Sr3GeO in Pnma / r2SCAN+rVV10, without spin-orbit coupling, over all directions / electron band mass 0.25 m0
K2Zn3Se4 in Ibam / HSE06 / calculated bandgap 3.02 eV; vs measured: K2Zn3Se4 (P2/c): band gap 3.0 eV (powder, diffuse reflectance)
PbLa4Te3 in I4/mmm / r²SCAN / enthalpy of formation -1.64 eV/atom
Re2SeS3 in P-1 / r2SCAN+rVV10 / κ-weighted median phonon MFP (r2SCAN, BTE, 300 K) 206.8 nm / average LTC at 300 K excluding isotope scattering, from r2SCAN Boltzmann transport calculations 36.68 W m-1 K-1 / four-phonon scattering fraction for heat-carrying modes at 300 K from the Boltzmann transport equation with r2SCAN 1.6 %
Th2Ge in I4/mcm, (332) surface / r²SCAN / surface energy 1.34 J/m2
TiAsTe in Immm / r2SCAN+D4 / magnetic moment per atom 0.00 μB per atom
CaNb2O4 in Pbcm / an optimally tuned hybrid (PBE-based, with a spin-orbit correction) / calculated difference between the minimum direct gap and the fundamental gap with the optimally tuned hybrid functional 0.23 eV
BeZnSi2As4 in I-42m / HSE06 / magnetic moment per atom 0.00 μB per atom
LaRhSn in P-62m / r²SCAN / minimum over directions of the r2SCAN phonon-limited resistivity ρ at 300 K 93.43 μΩ·cm / resistivity ratio of the least conductive to the most conductive direction at the r2SCAN level 1.41 / phonon contribution to the resistivity at 77 K (Ziman formula, r2SCAN meta-GGA) 23.36 μΩ·cm / phonon-limited (1/ρ)(dρ/dT) at T = 300 K from r2SCAN 0.346 % per K / electron transport lifetime τtr at 300 K (Drude model, r2SCAN) 5.7 fs / unscreened plasma frequency ωp from the r²SCAN functional 2.72 eV
PdGeF6 in R-3 / r²SCAN / enthalpy of formation -2.20 eV/atom
Sb2Te2S in R-3m / phonons at Γ and the response to a field (r2SCAN+D4) / static dielectric constant used in AMSET 104.9 / effective polar-mode energy Epo 24 meV
CaBi2Te4 in R-3m / r²SCAN / incompressibility 22 GPa
CaV2O6 (calcium metavanadate) in C2/m / r²SCAN (remark: without LO-TO splitting) / highest-frequency Γ mode without LO–TO splitting 1001 cm-1; vs measured: highest zone-centre phonon 958 cm⁻¹ (powder, Raman spectroscopy)
Y3C2 in P-3m1 / r2SCAN+rVV10, harmonic / DFT (r2SCAN) frequency of the lowest-lying period-doubling lattice mode (imaginary taken as negative) 18 cm-1 / ω_max(Γ) (r2SCAN, no LO-TO splitting) 543 cm-1 / r2SCAN frequency of the lowest optical mode at Γ (negative values denote imaginary frequencies) 80 cm-1 / avg. phonon freq. (DFT, r2SCAN) 260 cm-1 / ZPVE (r²SCAN) 48.4 meV per atom / upper-to-lower edge frequency ratio of the lowest phonon band gap (r2SCAN, 1 if no gap) 1.32
ScInS3 in I4_1/amd, temperature: 600, bands: hse06, carriers: electrons, doping: 19 / strained cells' stresses (r2SCAN) / AMSET input longitudinal modulus 90 GPa
Mg2ZnAs2 in P3m1 / r²SCAN / maximum directional lattice thermal conductivity at 300 K from the Boltzmann transport equation with r2SCAN 2.07 W m-1 K-1